Within WC, TaP [Cmcm] (+2% biaxial strain in the (001) plane) is found to have a reflectivity at 589 nm of 49.66 %, an index of refraction at 589 nm of 3.564, a 589 nm extinction coefficient of 2.736, an index of refraction at 193 nm of 2.211 and a 193 nm extinction coefficient of 2.749.
EuAgGa$_{3}$ [I4mm] was studied in PET-OMat-S (machine-learned potential) (remark: not the ground state), where its elastic constant C$_{44}$ equals 25.25 GPa, its isotropic Poisson ratio (VRH) equals 0.336, its isotropic aggregate V$_{P}$ equals 3.302 km/s, its transverse sound velocity v$_{t}$ of the polycrystalline aggregate equals 1.643 km/s and its elastic Debye temperature θ$_{D}$ equals 198.1 K.
FeAu [P4/mmm] was studied in HSE06, where its N(E) within ~0.2 eV of E$_{F}$ equals 0.440 states/eV per atom, its spin polarization P close to the Fermi level equals -45.92 %, its Hill-averaged shear modulus G$_{H}$ equals 19.13 GPa, its isotropic Young's modulus in the Voigt–Reuss–Hill (VRH) scheme equals 54.27 GPa, its elastic constant C$_{11}$ equals 161.9 GPa and its elastic constant C$_{12}$ equals 56.75 GPa.
CI4 [I-42m] (+1.6% uniaxial strain along [110], other dimensions held) was studied in HSE06+D3, where its calculated minimum direct band gap equals 2.179 eV.
Fe$_{3}$Se [Cmcm] was studied in optB88-vdW, where its N(E) within ~0.2 eV of E$_{F}$ equals 0.867 states/eV per atom, its spin polarization P close to the Fermi level equals -38.30 % and its max. atomic spin moment m$_{s}$ equals 2.753 μ_B.
LuGe [Cmcm] was studied in HSE06, where its incompressibility equals 87 GPa.
Within TPSSh, ilmenite-type CaSnO$_{3}$ (-1.5% biaxial strain in the (0001) plane) is found to have a calculated band gap of 4.47 eV. Experiment gives unstrained CaSnO3 (R-3) a band gap of 4.4 eV (powder, optical absorption).
Within HSE06, CoPtF$_{6}$ [P$\bar{3}$1c] is found to have a max. atomic spin moment m$_{s}$ of 2.722 μ_B.
Within r2SCAN+D3(BJ), Ga$_{8}$Se$_{5}$S$_{3}$ [P3m1] (+2% biaxial strain in the (0001) plane) is found to have an atomic volume of 24.0 Å³/atom.
Within MACE-MPA-0 (machine-learned potential), MgCd$_{4}$O$_{5}$ [I4/m] (+1% uniaxial strain along [100]) is found to have an energy relative to the unstrained structure of 0.451 meV atom⁻¹ and a stress along the uniaxial loading direction (positive for tension) of 1.105 GPa.
CeRuFe [Imma] was studied in PET-OMat-S (machine-learned potential) (remark: without LO-TO splitting), where its top zone-centre optical mode equals 264 cm^-1.
AgCoCu$_{2}$Al$_{6}$ [P3m1] was studied in r2SCAN, where its atomic volume equals 14.9 Å³/atom.